First-principles data

Na6SbBi in P-6m2, on the lattice of Na6AsBi by PBEsol (remark: doubtful: the gap is so narrow that the bands may be crossed or inverted) => calculated smallest valence-to-conduction band gap at the same k-point 0.131 eV
AlB2P3 in Cmcm by LDA => V/N 17.2 Å³ per atom
Hf3PtS8 in P2/m by PBE+D3(BJ) => E_form -1.35 eV atom⁻¹
In2CS in R3m, +2% biaxial strain in the (0001) plane by LDA => V/N 20.7 Å³ per atom
tetradymite-type Sb2SeTe2 in R-3m by LDA => V/N 29.6 Å³ per atom; vs observed: volume = 30.32 Å³/atom (302 K, diffraction)
In3As2Sb in Imm2 by BLYP => E_form -0.26 eV atom⁻¹
CuIrAl in Pmmm by r2SCAN (remark: doubtful: it includes the strain energy of another functional's geometry) => E_form -0.33 eV atom⁻¹
defect chalcopyrite HgGa2Te4 by LDA => E_form -0.28 eV atom⁻¹
GaPb3 in P63/mmc, +3% biaxial strain in the (0001) plane, other dimensions held by MACE-MPA-0 (machine-learned potential) => strain energy 12.52 meV atom⁻¹, direction-averaged in-plane stress σip (positive for tension) 2.122 GPa
CaMn4O8 in R-3m by PBEsol => net magnetic moment μ 0.77 μB per atom
B4 MgSe by AM05 => calculated E_gap 2.66 eV; vs observed: MgSe (zinc blende, F-43m): band gap = 4.05 eV (300 K)
Sc2AlN3 in C2/m by PBEsol => mass density 4.255 g/cm3, average nearest-neighbor distance 2.128 Å, cell parameter a 15.95 Å, lattice parameter b 3.074 Å, lattice parameter c 5.355 Å, angle between the a and c axes of the conventional cell 109.2 degrees